Computed values

## V2C (No. 164)
PBE results
mean atomic volume: 11 Å3/atom
measured: V2C (Pbcn): volume 10.99 Å³/atom (diffraction)

## ZrNbMo2 (No. 225)
PBEsol results
volumetric mass density: 9.159 g/cm^3
mean nearest-neighbour distance: 2.808 Å
unit cell dimension a: 6.485 Å
Zr-site bond length averaged over the 8 nearest neighbours: 2.808 Å